We ran PBE+D3(BJ) on Rb5PI2 in P4/mmm (at 2 GPa) and found that its volume is 45.4 Å³/atom.

When bismoclite (BiOCl) (+4.5% uniaxial deformation along [110]) is calculated with MACE-MPA-0+D3(BJ) (machine-learned potential), the volume is 18.8 Å³/atom. When unstrained BiOCl (P4/nmm) is measured, the volume is 18.52 Å³/atom (diffraction).